DFT results

At the r2SCAN level, Zn2CdC3N6 (space group C2/m) shows a mean electronic relative permittivity of 4.382 and a long-wavelength refractive index (mean over directions) of 2.093. At the PBEsol level, Ag3 K3 Sb2 (space group No. 166) (remark: doubtful) shows a mean electronic relative permittivity of 9.408 and a long-wavelength refractive index (mean over directions) of 3.067. At the r2SCAN+D4 level, C (space group Fd-3m) shows a mean electronic relative permittivity of 5.771, a long-wavelength refractive index (mean over directions) of 2.402 and a birefringence (extraordinary less ordinary index) of 0.000. When it is measured, the electronic permittivity is 5.66 (diamond, square of optical refractive index) and the refractive index is 2.419 (diamond, visible). When C (graphite, P63/mmc) is measured, the size of the birefringence is 0.5 (single crystal). According to PBEsol, zinc diphosphide (space group No. 33) has a mean electronic relative permittivity of 10.21 and a long-wavelength refractive index (mean over directions) of 3.196. In experiments on ZnP2 (P41212), the refractive index is 3.28 (single crystal, at 632.8 nm, in the basal plane, 293 K). According to r2SCAN+D3(BJ)-ATM, N3 Na1 Zr2 (space group No. 164) has a mean electronic relative permittivity of 7.304, a long-wavelength refractive index (mean over directions) of 2.703 and a birefringence (extraordinary less ordinary index) of -0.776. At the PBEsol+D3(BJ) level, Ag1 F2 Li1 (space group No. 194) shows a mean electronic relative permittivity of 3.534, a long-wavelength refractive index (mean over directions) of 1.880 and a birefringence (extraordinary less ordinary index) of -0.106. At the EV93 level, As1 Ba1 O8 P1 Zr1 (space group No. 8) shows a mean electronic relative permittivity of 3.071 and a long-wavelength refractive index (mean over directions) of 1.752. According to PBEsol, NaIBr2 (space group R-3m) (remark: doubtful) has a mean electronic relative permittivity of 3.904 and a long-wavelength refractive index (mean over directions) of 1.976.